SnGe$_{8}$Si$_{3}$ (P3m1) by HSEsol → cell volume per atom 22.5 Å3/atom
Cu$_{2}$CdSiS$_{2}$Te$_{2}$ (C2), +2% uniaxial strain along [001] by PET-OMat-S (machine-learned potential) → strain-induced change in total energy 1.299 meV/atom, uniaxial stress (+ tensile, − compressive) 0.896 GPa
La$_{3}$P$_{2}$Se (Immm) by HSE06 → incompressibility 77 GPa
zinc blende ZnSe (F$\bar{4}$3m), +1% uniaxial strain along [110] by PBEsol → strain-induced change in total energy 0.492 meV/atom, uniaxial stress (+ tensile, − compressive) 0.778 GPa
NiSn (P6$_{3}$/mmc), +1.5% uniaxial strain along [0001] by HSEsol (remark: without LO-TO splitting) → maximum zone-center phonon frequency (no LO-TO splitting) 262 1/cm
PbSnSSe (P2/m) by LDA → cell volume per atom 25.8 Å3/atom
MgNi$_{2}$Al (P4/mmm) by HSE06 (remark: doubtful: it includes the strain energy of another functional's geometry) → ΔE$_{f}$ -0.46 eV per atom
NiAsTe (Pmn2$_{1}$), on the lattice of NiAsSe by r2SCAN+rVV10 → calculated energy gap 0.00 eV
vacancy-ordered double perovskite Rb2TiCl6 (Fm-3m) by HSE06 → calculated energy gap 3.50 eV
SrCu$_{2}$P$_{4}$ (I4/mmm) by PET-MAD-S 1.6 (machine-learned potential) → minimum optical phonon frequency ω$_{min}$ at the Γ point (imaginary modes negative) 64.00 1/cm
LiFeF$_{4}$ (Cmmm), +1.6% uniaxial strain along [100] by LDA+U → largest single-site spin moment (m$_{max}$) 4.225 μ_B
Hf1 Nb1 O4 (#119), at 12 GPa by PBEsol → cell volume per atom 12.3 Å3/atom
CrRu (Pm$\bar{3}$m) by BLYP → cell volume per atom 13.9 Å3/atom
15R-silicon carbide, +0.8% biaxial strain in the (11-20) plane by MACE-MPA-0 (machine-learned potential) → minimum optical phonon frequency ω$_{min}$ at the Γ point (imaginary modes negative) 155.8 1/cm
ScGeTe (P4/nmm) by PET-MAD-S 1.6 (machine-learned potential) → G$_{VRH}$ 44.10 GPa, VRH Young's modulus 108.3 GPa, elastic stiffness coefficient c$_{11}$ 129.9 GPa, elastic stiffness coefficient c$_{12}$ 46.86 GPa, elastic stiffness coefficient c$_{13}$ 42.11 GPa, elastic stiffness coefficient c$_{33}$ 87.17 GPa
SnSi$_{3}$ (Cm), +1.5% biaxial strain in the (001) plane by r2SCAN → minimum optical phonon frequency ω$_{min}$ at the Γ point (imaginary modes negative) 64.59 1/cm
Y$_{4}$Ir$_{2}$AgAuC$_{2}$ (I4/mmm) by PET-OMat-S (machine-learned potential) → cell volume per atom 19.5 Å3/atom
PdSn (P2$_{1}$3) by PBEsol → cell volume per atom 18.3 Å3/atom [expt.: PdSn (Pnma): volume 18.74 Å³/atom (diffraction)]
TiSiP2 (Pm) by BEEF-vdW → ΔE$_{f}$ -0.55 eV per atom
NbAu (P4/mmm) by HISS → elastic stiffness coefficient c$_{13}$ 149.7 GPa, elastic stiffness coefficient c$_{33}$ 319.6 GPa, elastic stiffness coefficient c$_{44}$ 128.1 GPa, ν$_{H}$ 0.312, isotropic aggregate V$_{P}$ 4.756 km/s, transverse elastic wave velocity in the polycrystal 2.486 km/s
V$_{5}$Mo$_{3}$ (P4/mmm) by MACE-MPA-0 (machine-learned potential) → cell volume per atom 14.3 Å3/atom
KGaSi (P6$_{3}$/mmc) by PET-MAD-S 1.6 (machine-learned potential) (remark: without LO-TO splitting) → maximum zone-center phonon frequency (no LO-TO splitting) 367 1/cm
sulphur (P3$_{2}$21), -0.75% uniaxial strain along [0001] by HSE06+D3 → lattice parameter along the a axis 8.041 Å, c-axis length 4.294 Å, ρ 1.993 g cm⁻³, average nearest-neighbour interatomic distance 2.038 Å, shortest S–neighbor distance in the first coordination shell 2.036 Å, longest center-to-vertex distance in the S coordination polyhedron 2.041 Å [expt.: unstrained S (rhombic α, Fddd): density 2.07 g/cm³ (293 K)]
BiAsSe (C2/m), at 2 GPa by r2SCAN+D3(BJ) → longest center-to-vertex distance in the As coordination polyhedron 2.454 Å, dilatation ΔV/V -4.401 %
Sc2Cd (Cmcm), on the lattice of Sc2Zn by HSE06 → minimum optical phonon frequency ω$_{min}$ at the Γ point (imaginary modes negative) 39.48 1/cm
lime (calcia), at 8 GPa by LDA → total (electronic + ionic) dielectric constant 13.1 [expt.: CaO (NaCl type, Fm-3m) at ambient pressure: static permittivity 11.8]
Ga$_{3}$BP$_{4}$ (P$\bar{4}$m2), +2.25% biaxial strain in the (001) plane by HSE06 → (001) out-of-plane strain -1.645 %
Cs$_{2}$TlInCl$_{4}$ (P2/m), on the lattice of Cs2TlInBr4 by HSE06 → minimum optical phonon frequency ω$_{min}$ at the Γ point (imaginary modes negative) -44.95 1/cm
Ga$_{3}$AlAsSb$_{3}$ (P3m1), -2% uniaxial strain along [11-20] by MVS → calculated energy gap 0.36 eV
Ga2Al3PSb4 (R3m), +1.5% shear strain between [0001] and [11-20] by r2SCAN+D4 → strain-induced change in total energy 0.606 meV/atom, stress in shear 0.480 GPa
NaLiTiTeO6 (R3) by r2SCAN → ΔE$_{f}$ -2.15 eV per atom
La2HfZn3In6 (C2/m) by r2SCAN → ΔE$_{f}$ -0.34 eV per atom